Simulation summary

[DFT (PBEsol)] ordered AgBr0.5I0.5 (R3m, #160): volume = 31.2 Å³ per atom
[SevenNet-l3i5+D3(BJ) (machine-learned potential)] ordered LiTa0.25Nb0.75O3 (R3, #146): volume = 10.7 Å³ per atom
[DFT (PBE)] potassium bismuth sulfide (KBiS2) (R-3m, #166): volume = 27.9 Å³ per atom [observed: volume = 27.18 Å³/atom (293 K, diffraction)]
[DFT (PBE)] GdO (F-43m) (remark: not the ground state): volume = 19.6 Å³ per atom
[DFT-LDA] ordered CdAs1.5P0.5 (C2, #5): volume = 23.3 Å³ per atom
[MACE-MPA-0 (machine-learned potential)] intermetallic Au5Ag (C2/m, #12): volume = 18.0 Å³ per atom
[DFT (PBEsol)] FeCoNi (P3m1): volume = 10.6 Å³ per atom
[PET-MAD-S 1.6 (machine-learned potential)] intermetallic Pt2Al3 (P-3m1, #164): volume = 16.0 Å³ per atom
[WC] titanium vanadium oxide (TiVO4) (P21, #4): volume = 11.0 Å³ per atom
[PET-OMat-S (machine-learned potential)] ordered GaAs0.4Sb0.6 (Imm2, #44): volume = 27.4 Å³ per atom
[SevenNet-0 (machine-learned potential)] Zn2SSe (P63mc): volume = 21.9 Å³ per atom
[PET-OMAD-S (machine-learned potential)] ordered Ga0.5Al0.5As0.25Sb0.75 (Pm, #6): volume = 27.1 Å³ per atom
[WC] K2TaBiO6 (Fm-3m): volume = 13.8 Å³ per atom
[SevenNet-0 (machine-learned potential)] platinum iridium nickel silicide (Pt2IrNiSi4) (Pm, #6): volume = 14.4 Å³ per atom
[MACE-MPA-0 (machine-learned potential)] intermetallic LaCo3Ni2 (Cmmm, #65): volume = 14.5 Å³ per atom
[SevenNet-0 (machine-learned potential)] DyGa2 (P6/mmm): volume = 21.1 Å³ per atom [observed: volume = 20.70 Å³/atom (diffraction)]